Calculated properties

alpha-ZrSi (Pnma), on the lattice of ZrGe by WC → DOS near EF (about ±0.2 eV) 0.260 states/eV per atom
monoclinic TaVMoO8 (Cm, #8), under uniaxial strain of +2% in the [001] direction by r²SCAN+rVV10 → computed VBM–CBM gap 1.4 eV
Ca2ZrTiO6 (P4/mmm) by DFT (PBEsol) → unit-cell edge length a 3.993 Å, lattice constant c 7.920 Å, crystal density 4.145 g/cm^3, average nearest-neighbour interatomic distance 2.104 Å, d_min(Ti–any atom) 1.883 Å
Au2AgSn (P-6m2) by SevenNet-l3i5 (machine-learned potential) → atomic volume 20 Å^3/atom
AgTe (F-43m) by DFT-LDA → computed VBM–CBM gap 0.0 eV; vs observed: AgTe (orthorhombic, Pnma): band gap 0.73 eV
trigonal GeSi5 (P3m1, #156), under uniaxial strain of -1% in the [0001] direction by DFT (PBE) → me* 0.28 m0
monoclinic NaKH2O2 (Pm, #6) by DFT (PBEsol) → computed direct band gap 2.841 eV
orthorhombic YVCoAu (Amm2, #38), under 5 GPa by DFT (PBE) → unit-cell edge length a 4.369 Å, unit-cell edge length b 3.179 Å, lattice constant c 10.45 Å, crystal density 9.054 g/cm^3, average nearest-neighbour interatomic distance 2.477 Å, shortest V–neighbor distance in the first coordination shell 2.270 Å
cubic CuAl3 (Pm-3m, #221) by r2SCAN meta-GGA → formation energy from the elements 0.0 eV atom⁻¹
monoclinic MgGeN2 (P21/c, #14), -1% biaxial strain parallel to (010) by DFT (PBE) → hole conductivity effective mass (directional harmonic mean) 0.838 m0, total energy per atom referenced to zero strain 1.424 meV atom⁻¹, mean in-plane stress (negative in compression) -1.739 GPa
Hf2Ru2AsP (P-6) by DFT-LDA → unit-cell edge length a 6.368 Å, lattice constant c 7.673 Å, crystal density 12.29 g/cm^3, average nearest-neighbour interatomic distance 2.504 Å
CsK (Pm-3m), -3% biaxial strain in the (001) plane by PET-OMat-S (machine-learned potential) (remark: without LO-TO splitting) → highest phonon wavenumber at q = 0 (without LO–TO splitting) 57 1/cm
monoclinic Pt5CoSi2Ge (Pm, #6) by r2SCAN meta-GGA → magnetization M 0.1 μB per atom
rock-salt HfN (Fm-3m, #225) by DFT (PBEsol) → elastic stiffness coefficient c44 127.1 GPa, polycrystalline Poisson's ratio ν (Hill average) 0.254, speed of sound (longitudinal, polycrystalline) 6.094 km s⁻¹, transverse wave speed cT in a polycrystalline solid 3.501 km s⁻¹, Debye temperature derived from elastic moduli 515.7 K; vs observed: C44 150 GPa (295 K, neutron scattering), Poisson's ratio 0.25 (cubic), Debye temperature 421 K (calorimetric)
PdPtCo2O4 (P2/m), +0.75% biaxial strain in the (010) plane by DFT (PBE) → total energy per atom referenced to zero strain 1.609 meV atom⁻¹, mean in-plane stress (negative in compression) 3.437 GPa
cubic NaBaF3 (Pm-3m, #221) by DFT (PBEsol) → min. optical phonon freq. at Γ (imag. as negative) -69.73 1/cm, mean high-frequency relative permittivity 2.509, direction-averaged n(0) 1.584, optical birefringence (extraordinary minus ordinary) 0.000